[HSE06 hybrid DFT] M-type YTaO4, Mo substituting for Y, 1-in-8 replacement: theoretical widest band gap in the vicinity of the Fermi level = 3.245 eV, theoretical occupied-unoccupied gap = 3.245 eV, net spin magnetization integrated over the cell = 3 μ_B, highest spin moment of any atom = 1.950 μ_B [experimental value: undoped YTaO4 (C2/c): band gap = 5.0 eV (transmittance)]
[r2SCAN+SOC] Mg4PtPdGe2 (space group P-6m2): DOS near E_F (about ±0.2 eV) = 0.221 states/eV per atom
[HSE06 hybrid DFT] Pt4NiAu (space group P4/mmm), (110) surface, 7.8 Å film: magnetic moment per atom = 0.3 μ_B/atom
[r2SCAN meta-GGA] Ru3CoAl4, (100) film, about 8 Å thick ({110} on the underlying cubic axes), with Si for the outermost Al (remark: doubtful): DOS near E_F (about ±0.2 eV) = 0.436 states/eV per atom
[HSE06 hybrid DFT] In2Ga2S3Te (space group Pm), neutral Te on the In site (6-fold site), 32-site supercell: theoretical widest band gap in the vicinity of the Fermi level = 0.674 eV, theoretical occupied-unoccupied gap = 0.000 eV
[r2SCAN meta-GGA] NaGeP (10-10) (space group P6_3mc), 12.5 Å thick: CBM depth below vacuum = 3.7 eV
[r2SCAN+D3(BJ)-ATM] YGaF6 (space group Fm-3m), (001) surface, 8.1 Å film: theoretical minimum direct band gap = 6.232 eV
[MACE-MPA-0 (machine-learned potential)] In3Ga3P4As2 (space group P1), Ge substituting for As (site 1 of 2), 1-in-6 replacement: ΔE_sub = 0.9 eV
[r2SCAN meta-GGA] CaCu6As2 (space group P4/mmm), neutral B in an interstitial position, 36-site supercell: DOS near E_F (about ±0.4 eV) = 0.291 states/eV per atom
[HSE06 hybrid DFT] RuCoNi2 (space group P-6m2), (11-20) surface, 5.1 Å film: theoretical E_gap = 0.0 eV
[HISS] SrH2O2 (space group Pnma): theoretical widest band gap in the vicinity of the Fermi level = 6.877 eV, theoretical occupied-unoccupied gap = 6.877 eV
[HSEsol] In2GaAl3Sb6 (space group P1): theoretical widest band gap in the vicinity of the Fermi level = 1.149 eV, theoretical occupied-unoccupied gap = 1.149 eV
[r2SCAN meta-GGA] Ta2PdNiSi4 (space group Pm): DOS near E_F (about ±0.4 eV) = 0.381 states/eV per atom
[r2SCAN+D3(BJ)-ATM+SOC] Y2Hf3Zn2 (space group R3m), In substituting for Zn (next to 4 Hf, 4 Y and 3 Zn), 1-in-8 replacement (remark: doubtful: it includes the strain energy of another functional's geometry): ΔE_sub = -0.1 eV
[PET-MAD-S 1.6 (machine-learned potential)] Nb2TiMoC4 (space group I-4m2) (remark: without LO-TO splitting): highest-frequency Γ mode without LO–TO splitting = 588 cm-1
[DFT (PBEsol)] WTi2Si2C5 (space group R3m) (remark: doubtful: the average over energy may be far from the value at the Fermi level itself, and can even change the other way): DOS near E_F (about ±0.4 eV) = 0.278 states/eV per atom